Computed values

At the r2SCAN+rVV10 level, Ti2Mo2SSe7 in #156 shows a formation enthalpy of -0.97 eV per atom.
At the PBEsol level, Ga2AlAsS3 in Cm shows a conduction-band effective mass of 0.17 m_0.
At the LDA level, tritin tetroxide in #14 (+2% uniaxial strain along [001], other dimensions held) shows a strain energy of 2.421 meV per atom and a σ (uniaxial, tension positive) of 2.716 GPa.
According to PBEsol, AgZn2AlS4 in I-42m has a volume of 19.9 Å³/atom.
At the PBEsol+SOC level, TaV2MoO6 in #146 (at 5 GPa) (remark: doubtful) shows a magnetization M of 0.30 μB/atom.
According to SevenNet-0 (machine-learned potential), ZrNiCdAl in #187 has a volume of 17.7 Å³/atom.
According to r²SCAN, Sr2MnTeO6 in Fm-3m (remark: not the ground state) has a lowest optical phonon frequency at Γ (imaginary shown as negative) of -140.2 cm⁻¹.
According to PET-MAD-S 1.6 (machine-learned potential), FrCs2I3Br6 in C2/m has a lowest optical phonon frequency at Γ (imaginary shown as negative) of 23.62 cm⁻¹.
According to HISS+SOC, MgBiO3 in #148 has a calculated band gap of 2.10 eV.
At the PBEsol level, Cs2SnClBr5 in #107 shows a calculated lowest direct band-gap energy E_dir of 1.354 eV.
According to HSE06, Ca2SnS3 in #164 has a calculated lowest direct band-gap energy E_dir of 2.272 eV and a hole conductivity effective mass (directional harmonic mean) of 0.474 m_0.
According to TASK, ZnCdSn2P2As2 in C2 has a hole conductivity effective mass (directional harmonic mean) of 0.176 m_0.
At the OFR2 level, Li2Al in #63 shows a volume of 16.2 Å³/atom.
According to r²SCAN, La3TaO7 in #63 (on the lattice of Y3TaO7) has a static εr of 19.9.
According to HSE06, Al3PAsSb in #156 (+2.4% biaxial strain in the (11-20) plane) has a calculated lowest direct band-gap energy E_dir of 1.020 eV.
At the DD-r2SCANH level, RbHI2 in #15 shows a calculated lowest direct band-gap energy E_dir of 6.470 eV.
At the EAM (force field) level, PtCu3 in #166 (remark: without LO-TO splitting) shows a highest-frequency Γ mode without LO–TO splitting of 266 cm⁻¹.
According to LAK, Y2ScInN4 in #47 has a calculated band gap of 1.38 eV.
According to PBEsol, CuNbO3 in #12 (+3% biaxial strain in the (100) plane) (remark: doubtful) has a direction-averaged optical dielectric constant of 6.252 and a polarization-averaged long-wavelength refractive index of 2.500.
At the PBEsol level, Cs2NaLiTeSe in #24 shows a volume of 33.7 Å³/atom.
At the HSE06 level, CaLaRuNi in #38 (remark: doubtful: it includes the strain energy of another functional's geometry) shows a formation enthalpy of -0.08 eV per atom.
At the r²SCAN level, TiV2Mn3 in #123 (on the lattice of TiNb2Mn3) (remark: doubtful) shows a lowest optical phonon frequency at Γ (imaginary shown as negative) of 124.5 cm⁻¹.
At the PBEsol level, Sc8Zr2MgZn in #139 shows a lowest optical phonon frequency at Γ (imaginary shown as negative) of 75.23 cm⁻¹.
According to r²SCAN, brownmillerite-type Sr2In2O5 (+0.8% uniaxial strain along [100]) has a volume of 15.6 Å³/atom. When unstrained Sr2In2O5 (Ima2) is measured, the volume is 15.46 Å³/atom (diffraction).